DFT results

BiSbIn2O6 (Pmn21, no. 31) was studied in r2SCAN+D4, where its average electron effective mass equals 0.67 m₀. K2CuIrH6 (P-3m1) (+1% biaxial strain in the (0001) plane, other dimensions held) was studied in HSE, where its computed smallest valence-to-conduction band gap at the same k-point equals 3.231 eV, its total energy per atom referenced to zero strain equals 0.470 meV atom⁻¹ and its mean in-plane stress (negative in compression) equals 0.499 GPa. W2CuRh (Pmm2) was studied in PET-OMat-S (machine-learned potential) (remark: without LO-TO splitting), where its top zone-centre optical mode equals 225 cm^-1. Within r2SCAN+SOC, PtPdZnSi2 (C2, no. 5) is found to have a density of states within about 0.4 eV of the Fermi energy of 0.277 states/eV per atom and a formation energy referenced to the C2/m phases of ZnPt2Si2 and ZnPd2Si2 of -7.042 meV atom⁻¹. Within r2SCAN+rVV10, Mg2Pd3Si (R-3m) is found to have a density of states within about 0.4 eV of the Fermi energy of 0.250 states/eV per atom. Within LAK, tetragonal strontium dicarbide (-4.5% (001) biaxial strain, out-of-plane dimension fixed) is found to have a total energy per atom referenced to zero strain of 36.82 meV atom⁻¹ and a mean in-plane stress (negative in compression) of -7.388 GPa. TiCs2Se3 (Cmcm, no. 63) (under biaxial strain of +2% in the (010) plane) was studied in PET-MAD-S 1.6 (machine-learned potential), where its total energy per atom referenced to zero strain equals 3.605 meV atom⁻¹ and its mean in-plane stress (negative in compression) equals 0.795 GPa. Ir4Ru2CrTi (P4/mmm, no. 123) was studied in PET-OMat-S (machine-learned potential), where its cell volume per atom equals 14 A^3/atom. Within MACE-MPA-0+D3(BJ) (machine-learned potential), Ca4S3Se (P4/mmm) (at 0.5 GPa) is found to have a cell volume per atom of 23 A^3/atom. Within PET-OMAD-S (machine-learned potential), ordered WTa0.5Nb0.5C2 (Pmmm, no. 47) (remark: without LO-TO splitting) is found to have a top zone-centre optical mode of 691 cm^-1. Within HSE, Zn4SeS2Te (Cm) (+3.6% uniaxial strain along [100]) is found to have a unit-cell edge length a of 15.42 angstrom, a cell parameter along the b axis of 3.983 angstrom, a lattice parameter c of 6.958 angstrom, a density ρ of 4.751 g/cc, a mean nearest-neighbor separation of 2.422 angstrom and a minimum first-shell coordination distance d_min of Se of 2.457 angstrom. Within GGA-PBEsol, PbSnAcKSe4 (I-4m2, no. 119) is found to have a hole effective mass mh* harmonically averaged over directions of 0.093 m₀ and a highest Γ-point phonon frequency of the simulation cell of 195.5 cm^-1. Within AM05, Hf3MgN4 (Pm-3m, no. 221) is found to have a cell volume per atom of 11 A^3/atom. Pd4S (P-421c) was studied in PET-OMat-S (machine-learned potential) (remark: without LO-TO splitting), where its top zone-centre optical mode equals 298 cm^-1. RuNa2Br6 (R-3, no. 148) was studied in OFR2, where its density of states within about 0.2 eV of the Fermi energy equals 0.536 states/eV per atom, its degree of spin polarisation around EF equals -99.69 % and its largest local magnetic moment (spin contribution) equals 1.421 Bohr magnetons. Ti3O (Cmcm, no. 63) was studied in GGA-PBEsol, where its cell volume per atom equals 14 A^3/atom. Experiment gives Ti3O (P-31c) a volume of 13.72 Å³/atom (diffraction). Within PET-OMAD-S (machine-learned potential), TiTe4 (P4/mcc, no. 124) is found to have an incompressibility of 35 GPa. YCdRbBrCl5 (P1, no. 1) was studied in GGA-PBEsol, where its relative permittivity εr (electronic contribution, averaged over directions) equals 2.834 and its directionally averaged long-wavelength refractive index equals 1.683. Within HISS, HgZnSeTe (P3m1) is found to have a computed smallest valence-to-conduction band gap at the same k-point of 0.492 eV. Cd4S3Se (Amm2) was studied in GGA-PBEsol, where its cell volume per atom equals 26 A^3/atom. ordered MoSi0.5Ge1.5 (Cm, no. 8) was studied in HISS+SOC (remark: doubtful: the average over energy may be far from the value at the Fermi level itself, and can even change the other way), where its density of states within about 0.2 eV of the Fermi energy equals 0.050 states/eV per atom. InSc2LuN4 (I4/mmm, no. 139) was studied in PET-OMAD-S (machine-learned potential), where its elastic stiffness constant C44 equals 138.2 GPa, its Poisson's ratio (Hill) equals 0.218, its longitudinal wave speed cL in a polycrystal equals 6.913 km s⁻¹, its vt (polycrystal) equals 4.151 km s⁻¹ and its Debye temperature (elastic) equals 598.0 K. Within BEEF-vdW, PdAgO2 (Pmmm) (+2% biaxial strain in the (001) plane) is found to have a density of states within about 0.2 eV of the Fermi energy of 0.458 states/eV per atom, a ⟨vF⟩ of 3.081 10⁵ m/s, a total energy per atom referenced to zero strain of 4.364 meV atom⁻¹ and a mean in-plane stress (negative in compression) of 2.620 GPa. Within vdW-DF2, Ga2CuRu (P4/mmm, no. 123) (keeping the RuIrGa2 lattice) is found to have a density of states within about 0.2 eV of the Fermi energy of 0.502 states/eV per atom.